Calculations on K2AlInSb2 in Cm (1 + 1 superlattice) with DFT (PBEsol) yield a hole effective mass (harmonic mean over directions) of 0.453 m₀. With r2SCAN meta-GGA, we obtain for Cs2LaScCd2S6 in C2/m (1 + 1 superlattice) (remark: doubtful: two programs disagree under PBEsol) a hole effective mass (harmonic mean over directions) of 1.284 m₀. With DFT (PBEsol), we obtain for TlKCdO2 in I4mm a hole effective mass (harmonic mean over directions) of 0.593 m₀. With HSE06 hybrid DFT, we obtain for potassium ytterbium diselenide (KYbSe2) in P6_3/mmc a hole effective mass (harmonic mean over directions) of 0.483 m₀. With DFT-LDA, we obtain for Na4SiGeO6 in Cm ((1,1) superlattice) a hole effective mass (harmonic mean over directions) of 3.402 m₀, a VRH shear modulus G of 32.18 GPa, a Young's modulus (Voigt–Reuss–Hill average) of 83.74 GPa, an ω_max(Γ) of the simulation cell of 1003 1/cm, an isotropic Poisson ratio (VRH) of 0.301 and a polycrystalline longitudinal elastic wave velocity vl of 6.010 km s⁻¹. Calculations on LiCuAl2Se4 in I-4 with r2SCAN meta-GGA yield a hole effective mass (harmonic mean over directions) of 0.846 m₀. Calculations on NaScS2 in P3m1 with r2SCAN meta-GGA yield a hole effective mass (harmonic mean over directions) of 0.547 m₀ and a median energy of optical transitions of 5.521 eV. With rVV10, we obtain for ZnCdC2N4 in P-3m1 ((3,3) superlattice) (remark: doubtful) a hole effective mass (harmonic mean over directions) of 0.748 m₀. With LAK, we obtain for K4Sn2Ge2As2SbP in Cm ((1,1) superlattice) a hole effective mass (harmonic mean over directions) of 0.415 m₀. Calculations on SiGeO4 in P222_1 ((4,4) superlattice) with MS0 yield a hole effective mass (harmonic mean over directions) of 4.314 m₀. Calculations on beta-CuCNS in R3m with DFT-LDA yield a hole effective mass (harmonic mean over directions) of 0.689 m₀. Calculations on MgZnS2 in P3m1 ((1,1) superlattice) with mTASK yield a hole effective mass (harmonic mean over directions) of 0.628 m₀. With DFT-LDA, we obtain for B2AsP in P-4m2 ((4,4) superlattice) a hole effective mass (harmonic mean over directions) of 0.277 m₀ and a median energy of optical transitions of 5.834 eV. Experimentally, MnWO4 (P2/c) has an ordered moment of 4.6 μB (for Mn, at a low temperature, by neutron powder diffraction, on a polycrystal). With r2SCAN meta-GGA, we obtain for manganese tungstate (MnWO4) in P2/c (remark: not the ground state) a hole effective mass (harmonic mean over directions) of 1.045 m₀ and a largest on-site spin moment of 4.286 μ_B. With mBJ, we obtain for Ba2Sr2AgAuO4F2 in Cm (2 + 2 superlattice) a hole effective mass (harmonic mean over directions) of 2.563 m₀. Calculations on BaSrSe4Te2 in P-4 ((1,1) superlattice) with r2SCAN meta-GGA yield a hole effective mass (harmonic mean over directions) of 0.829 m₀.